Calculated properties

1. Cs3AlSb2 (P21/c, monoclinic): r2SCAN+rVV10 magnetization M 0.00 μB/atom
2. MoO3 (P63/m, hexagonal): HSE06 theoretical smallest valence-to-conduction band separation at the same k-point 4.45 eV, theoretical energy gap including spin-orbit interaction 4.31 eV; vs measured: MoO3 (orthorhombic alpha-MoO3, Pnma): smallest direct gap = 3.2 eV (nanostructure, diffuse reflectance spectroscopy), band gap = 3.2 eV
3. PbSn2Po2Te (I4/mmm, tetragonal): r2SCAN+rVV10 modulus of elasticity in shear 27 GPa, E-modulus 68 GPa
4. ScHf3Zr2CuTe2 (Pnma, orthorhombic): r2SCAN+rVV10 E_f -0.47 eV per atom
5. zincblende RuC, temperature: 300: Boltzmann equation in r2SCAN isotropic average of the lattice thermal conductivity at 300 K at the r2SCAN level 133.1 W m⁻¹ K⁻¹, 300 K lattice thermal conductivity (LTC) in the lowest-κ direction from r2SCAN Boltzmann transport calculations 133.06 W m⁻¹ K⁻¹, lattice thermal conductivity anisotropy ratio κ_max/κ_min at 300 K (BTE, r2SCAN) 1.00, mean phonon Γ/ω at 300 K (r2SCAN BTE) 0.30 %, fractional contribution of intermode tunnelling to κph at T = 300 K from the phonon Boltzmann equation in r2SCAN 0.00 %
6. NaAlO2 (I-42d, tetragonal): r2SCAN magnetization M 0.00 μB/atom
7. KInSb4 (Pnma, orthorhombic), temperature: 600, bands: hse06, carriers: electrons, doping: 19: strained cells' levels (r2SCAN, without spin-orbit coupling) deformation potential Ξ of the conduction band 3.7 eV
8. SrB2O4 (Pbca): r2SCAN E_f -2.92 eV per atom
9. LiAlGe5 (C2): r2SCAN+rVV10 K0 62 GPa
10. Sc4RuIr3 (Im-3m, cubic): r2SCAN E_f -1.02 eV per atom
11. Mn3Co8Si5 (Pm-3m, cubic): r2SCAN E_f -0.48 eV per atom
12. Ba3P (R-3m, rhombohedral): r2SCAN+rVV10 (remark: the magnetic order is undecided) maximum on-site magnetic moment 0.10 μB, magnetic polarization J 0.00 T, absolute spin polarisation at the Fermi level 0.00 %
13. LiPd3H4 (Pbam, orthorhombic): r2SCAN E_f -0.21 eV per atom
14. Ti3GaN (Pm-3m, cubic): r2SCAN, from the Fermi surface average Drude plasma frequency 1.91 eV
15. BiSe (R-3m, rhombohedral): HSE06+D3 E_f -0.02 eV per atom; vs measured: BiSe (P-3m1): formation enthalpy = -44 kJ/mol (298.15 K, solution calorimetry)
16. Li2NiOsIr4 (Pmm2), (201) surface, no spin: r2SCAN surface energy γ 2.35 J/m²
17. ordered NaTa0.5Nb0.5O2 (Pm, monoclinic): r2SCAN calculated density 7.15 g/cm³, decomposition energy (negative if stable) 156 meV per atom, atomisation energy per atom 5.79 eV per atom
18. Ag2Pd3Se4 (P21/c), temperature: 300: Boltzmann equation in the hybrid HSE06 (remark: k-mesh untested) mean phonon thermal conductivity at 300 K from Boltzmann transport with the HSE06 hybrid functional 1.29 W m⁻¹ K⁻¹, phonon thermal conductivity κph in the direction where it is lowest, from the Boltzmann equation with HSE06 at 300 K 1.20 W m⁻¹ K⁻¹, anisotropy factor κ_lat(max)/κ_lat(min) at T = 300 K from the BTE with the HSE06 hybrid functional 1.22
19. Ba3Bi4 (Fdd2): r2SCAN+rVV10 mean atomic volume 41.5 Å3/atom
20. Fe7CoAl2Si6 (R-3m, rhombohedral): r2SCAN modulus of elasticity in shear 168 GPa, E-modulus 415 GPa
21. TiNbRu2 (Pm-3m), (221) surface: r2SCAN surface energy γ 2.60 J/m²
22. Rb4Pt3S5 (Fmmm): r2SCAN E_f -0.99 eV per atom
23. BaLaAlTiO6 (F-43m, cubic): r2SCAN+U magnetization M 0.00 μB/atom
24. CuGaTeSe (Cc, monoclinic), temperature: 600, bands: hse06, carriers: holes, doping: 19: perturbation theory (r2SCAN) ε∞ (AMSET input) 10.6
25. NiCuAl2 (Fm-3m), (111) surface, no spin: r2SCAN work function 4.25 eV
26. Ni7Zn (Fm-3m): r2SCAN theoretical bandgap 0.00 eV
27. Sr4TiTa3O12 (Im-3m, cubic), (310) face: r2SCAN surface energy γ 1.34 J/m²
28. Ca11Bi2O11 (Pmna, orthorhombic): r2SCAN, from the optical spectrum Drude plasma energy ħω_p 1.59 eV
29. (NO2)(SO3F) (R3m, rhombohedral): rev-vdW-DF2 E_f -0.85 eV per atom
30. CaZnO2 (R-3m, rhombohedral): r2SCAN modulus of elasticity in shear 42 GPa, E-modulus 114 GPa
31. HgAsF6 (R-3, rhombohedral): r2SCAN+rVV10 E_f -2.01 eV per atom
32. Fe8Co3Pt (I4/mmm, tetragonal), (100) face: r2SCAN work function 4.86 eV